DFT results

We ran r²SCAN on Cs2ScAgCl6 (space group Fm-3m) and found that its theoretical band gap E_g is 3.64 eV.

When GdMnRuGe2 (space group I-4m2) (+3% biaxial strain in the (001) plane) is calculated with GGA-PBEsol, the net magnetization is 0.89 μB/atom.

We ran SevenNet-0 (machine-learned potential) on TaNi2B4 (space group Immm) and found that its formation energy is -0.48 eV/atom.

When ScCd2LiTe4 (space group I-42m) is calculated with GGA-PBEsol (remark: without LO-TO splitting), the highest-frequency Γ mode without LO–TO splitting is 305 cm^-1.

When NiCo2Fe5 (space group R3m) (under biaxial strain of +2.4% in the (0001) plane) is calculated with GGA-PBEsol, the mean density of states in a window of roughly ±0.2 eV centred on E_F is 1.077 states/eV per atom, the spin polarisation near the Fermi level is -64.45 %, the maximum local spin moment is 2.671 μ_B, the strain energy E_s is 17.32 meV/atom and the average in-plane stress (tensile positive) is 9.990 GPa.

When In7Te10 (space group R32) (at 1.5 GPa) is calculated with r²SCAN, the CBM effective mass is 0.46 m_0.

When GaCo3Fe2 (space group P-3m1) (under biaxial strain of +3% in the (0001) plane) is calculated with r²SCAN, the mean density of states in a window of roughly ±0.4 eV centred on E_F is 0.334 states/eV per atom, the spin polarisation near the Fermi level is -3.36 % and the maximum local spin moment is 3.003 μ_B.

We ran rSCAN on rock-salt YSe (space group Fm-3m) and found that its mean density of states in a window of roughly ±0.2 eV centred on E_F is 0.490 states/eV per atom and its mean Fermi speed is 8.581 10⁵ m/s.

When Ca2SrN2 (space group P-3m1) is calculated with LAK, the CBM effective mass is 0.28 m_0.

We ran r²SCAN on HfMnCoRh (space group F-43m) and found that its average volume per atom is 14.9 Å³ per atom.

We ran optB88-vdW on Ga2S3 (space group I41md) (uniaxially strained by +2% along [001]) and found that its theoretical band gap E_g is 2.36 eV. Measurements on unstrained Ga2S3 (monoclinic, Cc) find a band gap of 3.05 eV (single crystal, 300 K, thermoreflectance).

We ran HSE06 on Pd2In3Bi (space group Fmm2) and found that its theoretical band gap E_g is 0.00 eV.

When Al4Cu3CoTa4 (space group Amm2) (pressure: 15 GPa) is calculated with MACE-MPA-0 (machine-learned potential), the average volume per atom is 13.5 Å³ per atom.

We ran HSE06 on 8H-SiC (applied [11-20]–[1-100] shear of +5.4%) and found that its theoretical E_g (direct) is 3.680 eV, its median energy of optical transitions is 8.854 eV, its strain energy E_s is 19.16 meV/atom and its shearing stress is 11.06 GPa. When unstrained SiC (3C, F-43m) is measured, the smallest direct gap is 6.0 eV (298 K).

When ordered Hf0.25Ti1.75N2O (space group Imm2) is calculated with GGA-PBEsol, the bulk modulus B is 175 GPa.

We ran GGA-PBEsol on Ba2SrRuS6 (space group R-3) and found that its net magnetization is 0.28 μB/atom.